Task: estimate the LDA result for Co in Fm-3m, cubic.
Answer: density of states within about 0.2 eV of the Fermi level 1.110 states/eV per atom, mean Fermi velocity 3.822 10⁵ m/s, spin polarisation near the Fermi level -70.77 % and largest spin moment on one atom 1.598 μB
As measured, Co (cubic close-packed (fcc), nanocrystalline, Fm-3m) has an ordered moment of 1.8 μB (film, 21.6 nm, for Co, 300 K, SQUID magnetometry).

Q: What does PBE give for Sn4PbGe3 in P3m1, trigonal?
A: The density of states within about 0.2 eV of the Fermi level is 0.153 states/eV per atom.